{"compound": "triclinic Sr₂Ca₃V₃O₁₃", "space_group": "P1", "method": "HSE06", "calculated energy gap [eV]": 3.90}
{"compound": "tetragonal LuScPd", "space_group": "I4₁/amd", "method": "BEEF-vdW", "ρ_calc [g/cm3]": 8.25, "DOS at EF [per eV per atom]": 0.56}
{"compound": "cubic Sc₄P₃", "space_group": "I4̄3d", "method": "r2SCAN", "shear modulus μ [GPa]": 53, "Young modulus [GPa]": 137}
{"compound": "Ba2Al2S5", "space_group": "C2/c", "method": "HSE06", "E_f [eV/atom]": -1.82}
{"compound": "monoclinic Tl₁₅Sr₁₆AuBr₃₂Cl₁₆", "space_group": "Cm", "method": "r²SCAN+rVV10", "volume [Å³/atom]": 33.3}
{"compound": "rutile-type SiO₂", "method": "r2SCAN", "net magnetization [μB per atom]": 0.00}
{"compound": "cubic Hf₆Pd₇Al₁₆", "space_group": "Fm3̄m", "method": "r2SCAN", "volume [Å³/atom]": 16.1}
{"compound": "orthorhombic NaLiBa₂B₁₂Se₂", "space_group": "C222₁", "method": "r2SCAN", "shear modulus μ [GPa]": 60, "Young modulus [GPa]": 142}
{"compound": "rock-salt MgSe", "method": "derived from a search for surface states (r²SCAN+rVV10)", "surface-to-bulk band gap ratio (semilocal DFT) [%]": 99}
{"compound": "ZnBe3Se4", "space_group": "I-42m", "method": "DD-r²SCANH with spin-orbit coupling", "DD-r²SCANH Eg(min. direct) − Eg(fundamental) [eV]": 0.00}
{"compound": "tetragonal SrNiGa₂Ge", "space_group": "I4mm", "method": "r2SCAN", "volume [Å³/atom]": 19.0}
{"compound": "monoclinic CaCdSi₂P₄", "space_group": "Pc", "method": "r2SCAN", "calculated lowest direct bandgap [eV]": 1.48, "calculated fundamental gap including spin–orbit effects [eV]": 1.47}
{"compound": "CdAs2", "space_group": "I4122", "method": "r²SCAN+rVV10", "bulk modulus K [GPa]": 48}
{"compound": "monoclinic KTeOF₃", "space_group": "Pm", "method": "HSEsol", "calculated lowest direct bandgap [eV]": 5.54, "calculated fundamental gap including spin–orbit effects [eV]": 5.03, "ρ_calc [g/cm3]": 3.64, "decomposition energy (negative if stable) [meV/atom]": 79}
{"compound": "trigonal Ni₅Ir₁₀Au₃", "space_group": "P3̄m1", "method": "r2SCAN", "ρ_calc [g/cm3]": 18.63, "decomposition energy (negative if stable) [meV/atom]": 74, "cohesive energy (E_coh) [eV/atom]": 5.76, "DOS at EF [per eV per atom]": 0.88}
{"compound": "αII-VO(PO₄)", "method": "r²SCAN+rVV10", "volume [Å³/atom]": 10.9, "lab value": "VO(PO4) (Pnma): volume = 11.87 Å³/atom (diffraction)"}
{"compound": "hexagonal Pt₃Ag₂Au₃B", "space_group": "P6̄2m", "system": "(213̄0) slab", "method": "r2SCAN", "remark": "perhaps lowered by a distortion", "surface energy [J m⁻²]": 0.82}
{"compound": "Er3Pt4", "space_group": "R-3", "method": "r2SCAN", "bulk modulus K [GPa]": 131}
{"compound": "ScTi2Mo2Tc2", "space_group": "R-3m", "method": "r2SCAN", "shear modulus μ [GPa]": 75, "Young modulus [GPa]": 196}
{"compound": "SnSeS", "space_group": "Pmn21", "method": "r2SCAN", "calculated lowest direct bandgap [eV]": 1.27}
{"compound": "rhombohedral ScInAl₂O₆", "space_group": "R3", "method": "r2SCAN", "ρ_calc [g/cm3]": 5.16, "decomposition energy (negative if stable) [meV/atom]": 61, "cohesive energy (E_coh) [eV/atom]": 6.09}
{"compound": "orthorhombic Ga₃AsSe₃", "space_group": "Pmm2", "method": "r²SCAN+rVV10", "shear modulus μ [GPa]": 28, "Young modulus [GPa]": 69}
{"compound": "tetragonal Zn₅Sn₂Si₃N₁₀", "space_group": "I4̄", "method": "r²SCAN+rVV10", "bulk modulus K [GPa]": 190}
{"compound": "trigonal HfZr₂Fe₅Co", "space_group": "P3̄m1", "method": "r2SCAN", "shear modulus μ [GPa]": 82, "Young modulus [GPa]": 207}
{"compound": "orthorhombic ScP₅O₁₄", "space_group": "Pnma", "method": "r2SCAN", "shear modulus μ [GPa]": 34, "Young modulus [GPa]": 87}
{"compound": "hexagonal Ni₃Sn", "system": "(112̄0) slab, no spin", "method": "r2SCAN", "surface energy [J m⁻²]": 1.75}
{"compound": "trigonal Cu₂S₃", "space_group": "P3̄m1", "method": "r2SCAN", "net magnetization [μB per atom]": 0.00}
{"compound": "orthorhombic Mg₂Zn", "space_group": "Fddd", "method": "r2SCAN", "ρ_calc [g/cm3]": 3.24, "decomposition energy (negative if stable) [meV/atom]": 6, "cohesive energy (E_coh) [eV/atom]": 1.71, "DOS at EF [per eV per atom]": 0.40}
{"compound": "orthorhombic Mn₂CrMo₂O₁₂", "space_group": "Pbcn", "method": "r2SCAN", "volume [Å³/atom]": 15.4}
{"compound": "hexagonal K₂Nb₃S₆", "space_group": "P6₃/mcm", "method": "r2SCAN", "volume [Å³/atom]": 21.6}
{"compound": "A-type Dy₂O₃", "method": "r2SCAN", "shear modulus μ [GPa]": 55, "Young modulus [GPa]": 147, "lab value": "Dy2O3 (Ia-3): Young's modulus = 170 GPa (nonporous); Dy2O3 (Mn2O3 type, Ia-3): shear modulus = 64.4 GPa (polycrystal, 298 K, resonance)"}
{"compound": "Sc2MoSi2", "space_group": "C2/m", "method": "r2SCAN", "bulk modulus K [GPa]": 118}